## AlGaF₆ (R3̄)
PBEsol results
G_VRH: 52.97 GPa
VRH Young's modulus: 109.7 GPa
highest phonon frequency at q = 0 for the cell used in the calculation: 665.8 cm⁻¹
energy of mixing ΔE_mix (reference states: AlF₃ and GaF₃, both in space group R3̄c): 5.671 meV/atom
speed of sound (longitudinal, polycrystalline): 5.339 km/s
polycrystalline shear wave velocity: 3.705 km/s

## HfTiH₄ (P4/mmm)
PBEsol results
mass density: 8.228 g cm⁻³
mean nearest-neighbour distance: 1.944 angstrom
average distance from Ti to its 8 nearest neighbors: 1.932 angstrom
average distance from Hf to its 8 nearest neighbors: 2.003 angstrom

## elpasolite Cs₂AgSbCl₆, +3.6% biaxial strain in the (111) plane, other dimensions held
CHGNet 0.3.0 (machine-learned potential) results
total energy per atom referenced to zero strain: 10.67 meV/atom
average in-plane stress (σ_xx + σ_yy)/2 (tensile > 0): 1.419 GPa

## CdPb (P4/mmm)
MACE-MPA-0 (machine-learned potential) results
V/N: 27.8 Å^3/atom

## wurtzite GaN (P63mc), -2% uniaxial strain along [0001]
AM05 results
V/N: 11.4 Å^3/atom
lab value: unstrained GaN (P63mc): volume 11.52 Å³/atom (diffraction)

## L10 NiCu (P4/mmm)
PBEsol results
a: 2.466 angstrom
lattice constant c: 3.551 angstrom
mass density: 9.402 g cm⁻³
mean nearest-neighbour distance: 2.466 angstrom

## BN (F-43m), -1.5% uniaxial strain along [110]
PET-OMat-S (machine-learned potential) results
V/N: 5.9 Å^3/atom
lab value: unstrained BN (F-43m): volume 5.91 Å³/atom (diffraction)

## BeZnS2 (P3m1)
LDA results
hole eff. mass (directional harmonic avg.): 0.536 mₑ

## rock-salt HfB (Fm-3m)
PET-OMAD-S (machine-learned potential) results
V/N: 13.8 Å^3/atom

## GaAl₂P₃ (I4̄m2)
PBEsol results
hole eff. mass (directional harmonic avg.): 0.296 mₑ

## fcc Au, +1.5% biaxial strain in the (110) plane
BLYP results
remark: doubtful
total energy per atom referenced to zero strain: 2.071 meV/atom

## MgZnO₂ (R3̄m), -1.5% biaxial strain in the (11-20) plane
PET-OMAD-S (machine-learned potential) results
V/N: 9.4 Å^3/atom